Simulation summary

crystal; space group; system; theory; remark; result; experiment
Ga2AlN2Sb; Imm2; -; HSE06; -; calculated bandgap 0.0 eV; -
Co2Si3; P-4c2; -; N12; -; N(E) within ~0.4 eV of E_F 0.634 states/eV per atom; -
YTa3O9; Pnma; -; MACE-MPA-0+D3(BJ) (machine-learned potential); -; E_f -3.2 eV per atom; -
V6MnCo; Pm-3; -; r²SCAN; -; E_f -0.1 eV per atom; -
ZrHf2GeO8; Cm; in the unit cell of ZrTi2GeO8; r²SCAN; -; "mean nearest-neighbour distance 1.913 angstrom; ⟨d_NN⟩ (Hf site, 6-fold coordination) 2.006 angstrom"; -
Au2Cu3; R-3m; in the unit cell of Au2Ag3; r²SCAN; -; "mean nearest-neighbour distance 2.781 angstrom; ⟨d_NN⟩ (Cu site, 12-fold coordination) 2.883 angstrom"; -
CCl3F3Ge; C2/m; uniaxial [100] strain of +1%; rev-vdW-DF2; -; calculated lowest direct bandgap 4.799 eV; -
Ca5PdCd4; P4/mmm; -; LDA; -; volume 24 Å^3/atom; -
Ir3Pt2Al5; P4/mmm; -1% biaxial strain parallel to (001); PBEsol; -; volume 14 Å^3/atom; -
Cu7Cd; Fm-3m; -; WC; -; N(E) within ~0.2 eV of E_F 0.316 states/eV per atom; -
K2TaNbO6; Cm; uniaxial [001] strain of +1%; r²SCAN; doubtful; hole effective mass (harmonic mean over directions) 1.652 m_e; -
TaNb2WC4; R-3m; ordering with R-3m symmetry, 40% of pairs unlike; PBEsol; -; volume 11 Å^3/atom; -
CTe2; P4_2/mnm; external pressure of 2 GPa; B3PW91; -; calculated bandgap 1.1 eV; -
Cd2Hg2ZnSe5; I-4m2; uniaxial [001] strain of +1%; r²SCAN; -; "strain energy per atom 0.256 meV/atom; uniaxial tensile stress (negative in compression) 0.299 GPa"; -
CdPbPSb; I2_12_12_1; in the unit cell of CdPbAsSb; r²SCAN; -; "mean nearest-neighbour distance 2.721 angstrom; ⟨d_NN⟩ (P site, 4-fold coordination) 2.686 angstrom"; -
Li2O; Pnma; external pressure of 4 GPa; MVS; -; electron effective mass m* 0.98 m_e; -
HgSe2; Fm-3m; in the unit cell of ZnSe2; rSCAN; -; "N(E) within ~0.2 eV of E_F 0.644 states/eV per atom; Fermi-surface average of v_F 7.567 10⁵ m/s"; -
AgInSe2; P42/m; -0.5% uniaxial strain along [100]; vdW-DF2; -; hole effective mass (harmonic mean over directions) 1.237 m_e; -
K3TaSe4; I-42m; -; HSEsol; -; calculated lowest direct bandgap 3.339 eV; -
cubic ZnS; -; -; PBEsol; -; relative total energy (P63mc phase taken as zero) -0.80 meV/atom; -
K2CaHfSe4; P2/m; -; HSE06; -; volume 28 Å^3/atom; -
RuTi2O6; P312; +0.75% biaxial strain in the (0001) plane; r²SCAN; -; "cell length a 4.965 angstrom; cell length c 4.385 angstrom; density ρ 5.194 g/cm³; mean nearest-neighbour distance 1.973 angstrom; min. Ru–1NN distance 1.990 angstrom; maximum first-shell bond length around ruthenium 1.990 angstrom"; -
rutile VO2; P4_2/mnm; uniaxial [110] strain of +1.5%; HSE06; -; largest atomic spin magnetic moment 1.025 Bohr magnetons; -
SrCa4Mg; P4/mmm; -; WC; -; compression modulus 22 GPa; -
NaH; P6_3/mmc; -; PBEsol; -; volume 16 Å^3/atom; NaH (Fm-3m): volume = 14.53 Å³/atom (diffraction)
SrCaIrPtSn4; Amm2; -0.5% biaxial strain parallel to (001); PBEsol; -; volume 23 Å^3/atom; -
Mn2GeBr6; P-31m; ordering with P-31m symmetry, 67% of pairs unlike; r2SCAN+rVV10; -; volume 27 Å^3/atom; -
NbTiPt6; P4/mmm; -; MACE-MPA-0 (machine-learned potential); -; compression modulus 247 GPa; -
Mn2Cu2N; P4/mmm; -; MACE-MPA-0 (machine-learned potential); -; softest optical mode frequency at q = 0 (negative if unstable) 72.84 cm-1; -
Sr2ZrPbO6; Pmna; -; MACE-MPA-0+D3(BJ) (machine-learned potential); -; E_f -2.7 eV per atom; -
Au3Ga; Immm; -; PBEsol; -; volume 17 Å^3/atom; -
WMo3S7Te; P3m1; -; BEEF-vdW; -; calculated bandgap 0.3 eV; -